First-principles data

* SrCa5Se6 (space group C2/m): HSE06 hybrid DFT enthalpy of formation -2.21 eV atom⁻¹
* SrAuAs (space group P-6m2), external pressure of 2 GPa: r2SCAN meta-GGA cell volume per atom 24.1 Å^3/atom
* La2Hf2O7 (space group P21), on the lattice of La2Ti2O7: DFT (PBEsol) electron effective mass 2.27 m_e
* Cu2Au3Sn (space group Cmmm): HSE06 hybrid DFT cell volume per atom 16.7 Å^3/atom
* HfFeRhAl (space group F-43m): PBEsol+DMFT highest long-lived on-site d-electron moment in the paramagnetic (PM) phase 0.104 μB, largest instantaneous d-shell magnetic moment 1.637 μB
* Cs2SrSnGeTe4 (space group Cm): SevenNet-0 (machine-learned potential) enthalpy of formation -0.89 eV atom⁻¹
* Eu2Co3RuSi4 (space group C222), under uniaxial strain of +1% in the [010] direction: DFT (PBEsol) calculated bandgap energy 0.00 eV
* cubic perovskite BaMoO3 (space group Pm-3m): HSE12 cell volume per atom 12.9 Å^3/atom
* Si3Ge6C (space group R3m), +2% [0001] uniaxial strain, lateral dimensions fixed: DFT (PBEsol) mean density of states in a window of roughly ±0.2 eV centred on E_F 0.074 states/eV per atom, ΔE vs. the undeformed cell 4.474 meV/atom, uniaxial stress (tension positive) 3.657 GPa
* YNi2B2 (space group Fddd), under uniaxial strain of -1% in the [001] direction: DFT (PBEsol) cell volume per atom 12.0 Å^3/atom
* tetragonal thallium indium ditelluride: PET-OMAD-S (machine-learned potential) Voigt–Reuss–Hill shear modulus 12.92 GPa, Young's modulus (Voigt–Reuss–Hill average) 32.80 GPa, elastic constant C11 34.24 GPa, elastic constant C12 16.08 GPa, elastic constant C13 15.60 GPa, elastic constant C33 54.28 GPa
* SrPbZn2O2S2 (space group P3m1), under uniaxial strain of -1.2% in the [11-20] direction: r²SCAN+rVV10 E_onset (α = 10 μm⁻¹) 3.379 eV, reflectance at 589 nm 19.42 %, refractive index at a wavelength of 589 nm 2.576, imaginary refractive index (589 nm) 0.000, refractive index at a wavelength of 193 nm 2.278, imaginary refractive index (193 nm) 1.363
* HfAl2Ga6 (space group P6/mmm): SevenNet-0 (machine-learned potential) (remark: without LO-TO splitting) maximum zone-center phonon frequency (no LO-TO splitting) 160 cm^-1
* NaTiSe4 (space group P21/c), +1% biaxial strain in the (010) plane: r2SCAN meta-GGA cell volume per atom 25.1 Å^3/atom; vs observed: unstrained NaTiSe4 (P21/c): volume 23.86 Å³/atom (diffraction)
* LuHf2NbO8 (space group I-4m2): MACE-MPA-0+D3(BJ) (machine-learned potential) cell volume per atom 13.5 Å^3/atom
* C5H5Cl3Ti (space group P2_1/m): HSE06+D3(BJ) cell volume per atom 14.0 Å^3/atom; vs observed: volume 14.71 Å³/atom (296 K, diffraction)